Calculated properties

crystal; symmetry; theory; V/N [A^3/atom]; measured
ZnCuNaF₆; R3̄; r²SCAN; 12.2; -
Sc₃SbI₆; P6̄; rev-vdW-DF2; 38.5; -
ULuO₄; R3̄m; r2SCAN+U; 12.5; -
NiTlPO₄; Pna2₁; r2SCAN+U; 14.5; -
GePO₂F₅; C2; r²SCAN; 14.4; -
CaMo2B6; R-3m; PBE; 9.9; -
FeBa₃O₅; Fmmm; r2SCAN+U; 17.3; -
zirconium monobromide (ZrBr); P4/nmm; PBE; 27.2; ZrBr (R-3m): volume = 24.86 Å³/atom (diffraction)
thorium diselenide (ThSe₂); Pnma; HSEsol; 24.8; volume = 25.41 Å³/atom (diffraction)
Li2Ta2Ir3Al; R3m; PBE; 14.7; -
AgLi₂Sb; F4̄3m; r2SCAN+rVV10; 17.8; volume = 17.83 Å³/atom (diffraction)
Lu2NpSc2Pt5; Cmcm; PBEsol; 19.6; -
Ru₂MnO₆; P4₂/mnm; r2SCAN+U; 10.3; -
lutetium oxychloride (LuOCl); R3̄m; rev-vdW-DF2; 18.4; -
AgRa₃O₄; Pmmm; r²SCAN; 20.6; -
Sn₃CuBiSe₅; P3m1; r²SCAN; 26.3; -
CdCaB₂O₅; Pc; r2SCANh; 11.5; -
vacancy-ordered double perovskite Rb2HfCl6; Fm-3m; HSEsol; 28.8; -
MgEr₂Ge₂; P4/mbm; PBE; 21.9; -
Ga₃Au₂Y; P6/mmm; r²SCAN; 18.7; -
PdCaSr; F4̄3m; r²SCAN; 31.8; -
CrNa₂S₂; Cmc2₁; r²SCAN; 20.7; -
CdLuB; P3̄m1; r²SCAN; 17.3; -
magnesium oxide (MgO); -; r2SCAN+U; 9.3; volume = 9.34 Å³/atom (diffraction)
BeRu₂V₂La; Cmcm; r2SCAN+rVV10; 15.8; -
TlKTe; P6₃/mmc; r²SCAN; 35.1; -
ThK₂O₃; Immm; PBE; 18.4; -
Ta₈Li₈OS₁₅; P3m1; r²SCAN; 15.4; -
HgAgOI; P2₁/c; r2SCAN+rVV10; 23.3; -
PbTl₂ThPo₄; P2/m; r2SCAN+rVV10; 38.2; -
ZnHg₂Pt₄Mg; P4/mmm; r²SCAN; 16.1; -
ReCoO₄; C2/m; r2SCAN+U+rVV10; 10.5; -